| formula | symmetry | case | experiment | theory | volume per atom [Å^3/atom] |
|---|---|---|---|---|---|
| indium aluminum oxide (InAlO3) | R3c, rhombohedral | - | - | PBEsol | 10.2 |
| Ru | Fm-3m | - | Ru (P63/mmc): volume 13.57 Å³/atom (diffraction) | GFN1-xTB (tight binding) | 14.1 |
| Ca4AsBiO | I4mm, tetragonal | - | - | LDA | 23.5 |
| BaFe2TiO6 | R3 | - | - | MACE-MPA-0 (machine-learned potential) | 12.4 |
| InAsS2 | P-6m2 | - | - | PBE | 23.9 |
| Zn2SnGeO6 | R3, rhombohedral | -1.6% biaxial strain in the (0001) plane | - | MACE-MPA-0 (machine-learned potential) | 10.6 |
| SnSi3Ge4 | P-43m, cubic | -2% biaxial strain in the (001) plane | - | GFN1-xTB (tight binding) | 23.6 |
| SiSn | Fm-3m | - | - | GFN1-xTB (tight binding) | 19.6 |
| Hg4ZnSe5 | R3m | -1% uniaxial strain along [0001] | - | PBEsol | 27.6 |
| cesium rubidium indium fluoride (Cs2RbInF6) | Fm-3m, cubic | - | - | r²SCAN | 21.2 |
| barium lead zirconium oxide (BaPbZr2O6) | Pmm2, orthorhombic | +0.8% uniaxial strain along [001] | - | MACE-MPA-0 (machine-learned potential) | 15.4 |
| Hg4SeTe3 | R3m, rhombohedral | - | - | PBE | 35.4 |
| boron subphosphide | R-3m, rhombohedral | at 4.5 GPa | - | WC | 8.7 |
| Cs2PtCl3I3 | R3m, rhombohedral | - | - | PBEsol | 35.7 |
| zinc selenide | P4/nmm, tetragonal | - | ZnSe (F-43m): volume 22.76 Å³/atom (diffraction) | PBE+D3(BJ) | 21.4 |
| zirconium titanium nitride (Zr2Ti3N5) | R-3m, rhombohedral | +0.5% biaxial strain in the (0001) plane | - | AM05 | 10.4 |
| lead hafnium niobium oxide (Pb3HfNb2O9) | Cmmm, orthorhombic | +1% uniaxial strain along [010] | - | PBE | 13.9 |
| Na2O | Pn-3m | - | Na2O (Fm-3m): volume 14.25 Å³/atom (diffraction) | PBE | 21.5 |
| Na2GeO3 | Cmc21 | -3% biaxial strain in the (001) plane | unstrained Na2GeO3 (Cmc21): volume 13.78 Å³/atom (diffraction) | r²SCAN | 13.3 |
| potassium hexafluorobismuthate | P4_2/mcm, tetragonal | at 2 GPa | KBiF6 (P-4c2) at ambient pressure: volume 17.33 Å³/atom (diffraction) | PBEsol | 16.4 |
| GeSn2C3 | P3m1, trigonal | at 4 GPa | - | rev-vdW-DF2 | 14.6 |
| L10 PdPt | P4/mmm, tetragonal | - | - | PET-OMat-S (machine-learned potential) | 15.4 |
| tantalum niobium carbide (TaNbC2) | P4/mmm, tetragonal | - | - | r²SCAN | 11.2 |
| intermetallic Co3Ag | Imm2, orthorhombic | - | - | MACE-MPA-0 (machine-learned potential) | 12.8 |